Simulation summary

compound  symmetry  system  method  remark  electron affinity χ [eV]  observed
BiSeI  Pnma  (010) surface, 8.4 Å film  LDA  -  4.14  BiSeI (Pnma): electron affinity = 4.1 eV (film, UPS ionisation energy minus the measured optical gap)
titanium orthosilicate  No. 65  (100) slab, d<sub>slab</sub> = 15.6 Å  revTPSS  -  6.46  -
Cd2SeTe  P3m1  (11-20) surface, 9.1 Å film  HSEsol  -  3.99  -
SnSiO4  Cmmm  (010) surface, 9.7 Å film  r2SCAN  -  5.29  -
Al<sub>3</sub>PN<sub>2</sub>  No. 36  (110) slab, d<sub>slab</sub> = 5.0 Å  LDA  -  4.20  -
W<sub>6</sub>PS<sub>5</sub>Se<sub>6</sub>  -  atomically thin sheet, middle dopant pair  HSE06  doubtful: a missing or small moment may come from starting with too little spin, or none  5.10  -
zinc-blende SiGe  F-43m  (110) surface, 6.0 Å film, hydrogen-capped  HSE06  -  2.89  -
MoSeTe  No. 31  atomically thin sheet, 2 monolayers  rVV10  doubtful  4.98  -
CdHg2Zn2Te5  Cm  (010) surface, 4.4 Å film  HSE06@PBE  -  3.00  -
MgZn<sub>4</sub>S<sub>5</sub>  No. 82  (100) slab, d<sub>slab</sub> = 12.8 Å  PBE  -  4.31  -
W<sub>2</sub>MoS<sub>5</sub>Se  -  Bi incorporated on the S sublattice (site 4 of 5) in a sheet, on 1 of 15 sublattice sites  PBEsol  doubtful  5.54  -
MoW<sub>3</sub>Se<sub>6</sub>Te<sub>2</sub>  -  atomically thin sheet  r2SCAN  doubtful  3.55  -